{"formula": "AlB2-type chromium diboride", "expt.": "volume 7.82 Å³/atom (diffraction)", "xc": "r2SCAN+rVV10", "remark": "doubtful", "average volume per atom [Å3/atom]": 7.8}
{"formula": "S2Se2TiZr", "sg": "P2/m", "case": "under biaxial strain of -0.75% in the (100) plane", "xc": "rev-vdW-DF2", "average volume per atom [Å3/atom]": 21.8}
{"formula": "PbGe3", "sg": "P-4m2", "case": "-1% biaxial strain in the (110) plane", "xc": "HSE06", "calculated electronic band gap [eV]": 0.00}
{"formula": "Al5W", "sg": "R32", "case": "under biaxial strain of -2% in the (10-10) plane", "xc": "HSE06", "calculated electronic band gap [eV]": 0.00}
{"formula": "ZnSnCl6", "sg": "R-3", "case": "+3% biaxial strain in the (0001) plane", "xc": "HSE06", "average volume per atom [Å3/atom]": 24.6}
{"formula": "Fe2Al3Ga", "sg": "C2", "xc": "B1WC", "calculated electronic band gap [eV]": 0.95}
{"formula": "AuCuIn4Sr2", "sg": "Amm2", "xc": "MACE-MPA-0 (machine-learned potential)", "formation energy from the elements [eV/atom]": -0.42}
{"formula": "Li2SnF6 (lithium hexafluorostannate)", "sg": "P321", "case": "under biaxial strain of +2% in the (10-10) plane", "xc": "RS-DDH", "calculated E_g^dir [eV]": 11.10}